Lattice constant a, by material and method

silver subfluoride (Ag2F) (P-3m1). Calculations give 2.995 Å with r2SCAN, 3.045 Å with PBE and 2.944 Å with PBEsol. In the lab it is 2.989 Å (anti-CdI2 type) and 3.002 Å (trigonal (C6)).

U2Co3Al (P63/mmc). Calculations give 5.054 Å with PBEsol. In the lab it is 5.12 Å (MgZn2 type).

Rb2CdSe2O6 (R-3m). Calculations give 5.675 Å with LDA, 5.77 Å with r2SCAN, 5.754 Å with PBEsol and 5.782 Å with HSE06. Experiment gives 5.75 Å (298 K, diffraction).

Be5Co (F-43m). Calculations give 5.762 Å with r2SCAN and 5.748 Å with PBEsol. In the lab it is 5.852 Å (UNi5 type).